Simulation summary

Q: What does r2SCAN's bands with HSE06's correction to the gap (with spin-orbit coupling) give for CdAlSbTe (R3m) (temperature: 600, carriers: electrons, doping: 19)?
A: The calculated band gap with spin-orbit coupling is 1.54 eV.

Q: What does HSE06 give for Zr15VO32 (zirconium vanadium oxide) (P1)?
A: The calculated band gap with spin-orbit coupling is 3.33 eV.

Task: estimate the r2SCAN's bands with HSE06's correction to the gap (with spin-orbit coupling) result for CuAlTe2 (I-42d) (temperature: 600, carriers: electrons, doping: 19).
Answer: calculated band gap with spin-orbit coupling 2.09 eV
Measurements on CuAlTe2 (chalcopyrite, I-42d) find a band gap of 2.06 eV (300 K).

Q: What does HSE06 give for CaCd7O8 (calcium cadmium oxide) (P-6m2)?
A: The calculated band gap with spin-orbit coupling is 1.33 eV, the density is 6.42 g/cm³ and the energy above competing phases is 19 meV/atom.

Q: What does r2SCANh give for Pb4ZrTi3O12 (lead zirconium titanium oxide) (I4mm)?
A: The calculated band gap with spin-orbit coupling is 3.16 eV, the density is 7.81 g/cm³ and the energy above competing phases is 19 meV/atom.

Task: estimate the HSE06 result for LaNb3O9 (lanthanum niobium oxide) (C2/m).
Answer: calculated band gap with spin-orbit coupling 3.32 eV, density 5.14 g/cm³ and energy above competing phases 18 meV/atom
When LaNb3O9 (perovskite) is measured, the band gap is 3.22 eV.

Task: estimate the r2SCAN's bands with HSE06's correction to the gap (with spin-orbit coupling) result for Sr4BiNTe (P4/nmm) (temperature: 600, carriers: holes, doping: 19).
Answer: calculated band gap with spin-orbit coupling 1.30 eV

Q: What does r2SCAN's bands with HSE06's correction to the gap (with spin-orbit coupling) give for AgMg2GaS4 (I-42m) (temperature: 600, carriers: holes, doping: 19)?
A: The calculated band gap with spin-orbit coupling is 3.25 eV.

Task: estimate the r2SCAN's bands with HSE06's correction to the gap (with spin-orbit coupling) result for TlSbO3 (R-3) (temperature: 300, carriers: holes, doping: 19).
Answer: calculated band gap with spin-orbit coupling 3.16 eV

Q: What does r2SCAN's bands with HSE06's correction to the gap (with spin-orbit coupling) give for Lu6UO12 (lutetium uranium oxide) (R-3) (temperature: 900, carriers: electrons, doping: 19)?
A: The calculated band gap with spin-orbit coupling is 3.42 eV.

Task: estimate the r2SCAN's bands with HSE06's correction to the gap (with spin-orbit coupling) result for Ta2Pd3Se8 (tantalum palladium selenide) (Pbam) (temperature: 600, carriers: electrons, doping: 19).
Answer: calculated band gap with spin-orbit coupling 1.13 eV

Q: What does HSE06 give for Bi24Ta2O41 (P222)?
A: The calculated band gap with spin-orbit coupling is 2.39 eV.

Q: What does r2SCAN's bands with HSE06+D3's correction to the gap (with spin-orbit coupling) give for chalcopyrite MgGeAs2 (temperature: 900, carriers: electrons, doping: 19)?
A: The calculated band gap with spin-orbit coupling is 1.73 eV.

Q: What does r2SCAN's bands with HSE06's correction to the gap (with spin-orbit coupling) give for CuZn2GaTe4 (copper zinc gallium telluride) (I-42m) (temperature: 900, carriers: holes, doping: 19)?
A: The calculated band gap with spin-orbit coupling is 1.48 eV.

Task: estimate the r2SCAN's bands with HSE06's correction to the gap (with spin-orbit coupling) result for Ca6SnO8 (Fm-3m) (temperature: 300, carriers: electrons, doping: 19).
Answer: calculated band gap with spin-orbit coupling 4.90 eV

Q: What does r2SCAN's bands with HSE06's correction to the gap (with spin-orbit coupling) give for GaAlN2 (gallium aluminum nitride) (P3m1) (temperature: 300, carriers: electrons, doping: 19)?
A: The calculated band gap with spin-orbit coupling is 4.24 eV.

Q: What does r2SCAN's bands with HSE06's correction to the gap (with spin-orbit coupling) give for MgTe (F-43m) (temperature: 600, carriers: electrons, doping: 19)?
A: The calculated band gap with spin-orbit coupling is 3.02 eV.
As measured, MgTe (F-43m) has a band gap of 3.6 eV.

Q: What does r2SCAN's bands with HSE06's correction to the gap (with spin-orbit coupling) give for BaHoAgSe3 (barium holmium silver selenide) (Cmcm) (temperature: 300, carriers: holes, doping: 19) (remark: 4f levels left out)?
A: The calculated band gap with spin-orbit coupling is 1.93 eV.

Task: estimate the r2SCANh result for InGa7O12 (indium gallium oxide) (P-1).
Answer: calculated band gap with spin-orbit coupling 3.78 eV, density 6.09 g/cm³ and energy above competing phases 7 meV/atom

Q: What does derived from HSE06 and from r2SCAN's bands fitted to HSE06's (with spin-orbit coupling) give for HgZn2Se3 (mercury zinc selenide) (Cc)?
A: The calculated band gap with spin-orbit coupling is 1.27 eV.

Task: estimate the r²SCAN result for orthorhombic BaSi2 (temperature: 300, carriers: electrons, doping: 19).
Answer: calculated band gap with spin-orbit coupling 1.03 eV
In the lab, BaSi2 (Pnma) shows a band gap of 1.24 eV (diffuse reflectance).

Task: estimate the r2SCAN's bands with HSE06's correction to the gap (with spin-orbit coupling) result for CuAlSeS (I212121) (temperature: 600, carriers: holes, doping: 19).
Answer: calculated band gap with spin-orbit coupling 2.63 eV

Task: estimate the G₀W₀@r2SCAN (with r2SCAN's spin-orbit coupling added) result for In2TeSe (R3m) (gap: G0W0, wavelength: 589, thickness: 500).
Answer: calculated band gap with spin-orbit coupling 0.96 eV and calculated excess of the least direct gap over the band gap with spin-orbit coupling 0.01 eV

Q: What does r2SCAN's bands with HSE06's correction to the gap (with spin-orbit coupling) give for CuGa3P2Se2 (P-4m2) (temperature: 600, carriers: holes, doping: 19)?
A: The calculated band gap with spin-orbit coupling is 1.55 eV.

Task: estimate the r2SCAN's bands with HSE06's correction to the gap (with spin-orbit coupling) result for Sn2O3 (tin oxide) (R-3) (temperature: 300, carriers: holes, doping: 19).
Answer: calculated band gap with spin-orbit coupling 3.21 eV

Q: What does r2SCAN's bands with HSE06's correction to the gap (with spin-orbit coupling) give for Ga2SiS (I-42d) (temperature: 600, carriers: electrons, doping: 19)?
A: The calculated band gap with spin-orbit coupling is 2.05 eV.

Task: estimate the HSE06 result for Ga11O15N (P1).
Answer: calculated band gap with spin-orbit coupling 3.49 eV, density 6.07 g/cm³ and energy above competing phases 46 meV/atom

Q: What does r2SCAN's bands with HSE06's correction to the gap (with spin-orbit coupling) give for Cu2CdSiSe2S2 (C2) (temperature: 600, carriers: holes, doping: 19)?
A: The calculated band gap with spin-orbit coupling is 1.87 eV.

Q: What does r2SCAN's bands with HSE06's correction to the gap (with spin-orbit coupling) give for Cu2SiS3 (Cmc21) (temperature: 600, carriers: electrons, doping: 19)?
A: The calculated band gap with spin-orbit coupling is 2.37 eV.
As measured, Cu2SiS3 (phase not stated) has a band gap of 2.56 eV.

Task: estimate the r2SCAN's bands with HSE06's correction to the gap (with spin-orbit coupling) result for NaInSe2 (sodium indium selenide) (R-3m) (temperature: 300, carriers: electrons, doping: 19).
Answer: calculated band gap with spin-orbit coupling 1.79 eV

Q: What does r2SCAN's bands with HSE06's correction to the gap (with spin-orbit coupling) give for Mg2Ge2As3P (C2) (temperature: 900, carriers: electrons, doping: 19)?
A: The calculated band gap with spin-orbit coupling is 1.73 eV.

Task: estimate the HSE06 (with r2SCAN's spin-orbit coupling added) result for zavaritskite (BiOF) (gap: HSE06, wavelength: 589, thickness: 500).
Answer: calculated band gap with spin-orbit coupling 4.04 eV and calculated excess of the least direct gap over the band gap with spin-orbit coupling 0.00 eV
Experiment gives it a band gap of 3.64 eV.